Calculated properties

| compound | space group | case | functional | remark | top zone-centre optical mode [cm-1] | experimental value |
|---|---|---|---|---|---|---|
| LaBiAl2O6 | R3 | +3% biaxial strain in the (0001) plane | r2SCAN+D4 | without LO-TO splitting | 706 | - |
| PbBr3 | C2/m | +2.25% shear strain between [100] and [010] | rVV10 | without LO-TO splitting | 207 | - |
| CdHg2ZnS4 | Cm | -1% uniaxial strain along [100] | HSE06 hybrid DFT | without LO-TO splitting | 313 | - |
| NiRhAl2 | I-4m2 | - | HSEsol | without LO-TO splitting | 371 | - |
| LuPtSi | Pnma | - | PET-OMAD-S (machine-learned potential) | without LO-TO splitting | 328 | - |
| BiNbO4 | C2/c | +1% biaxial strain in the (001) plane | MACE-MPA-0 (machine-learned potential) | without LO-TO splitting | 715 | unstrained BiNbO4 (Pnna): highest zone-centre phonon 894 cm⁻¹ (powder, Raman scattering at room temperature) |
| ilmenite-type CaSnO3 | - | -2% uniaxial strain along [11-20] | rigid-ion Morse (force field) | without LO-TO splitting | 740 | - |
| KLiTl2O2 | Cm | - | r2SCAN meta-GGA | without LO-TO splitting | 443 | - |
| Cd2STe | R-3m | at 2 GPa | DFT-LDA | without LO-TO splitting | 205 | - |
| CGe3Si6 | Imm2 | - | PET-OMAD-S (machine-learned potential) | without LO-TO splitting | 535 | - |
| Nb2Ni3Co | R-3m | at 2.5 GPa | HSE06 hybrid DFT | without LO-TO splitting | 406 | - |
| Pd2AgAl | P4/mmm | - | PET-OMAD-S (machine-learned potential) | without LO-TO splitting | 322 | - |
| KLaSn2O6 | Imm2 | - | BEEF-vdW | without LO-TO splitting | 682 | - |
| GeTe2 | P3_121 | - | DFT (PBEsol) | without LO-TO splitting | 207 | - |
| In3GaAsPSb2 | Cm | -1.5% biaxial strain in the (001) plane | BEEF-vdW | without LO-TO splitting | 319 | - |
| elpasolite Cs2KAlF6 | Fm-3m | - | DFT (PBEsol) | without LO-TO splitting | 548 | - |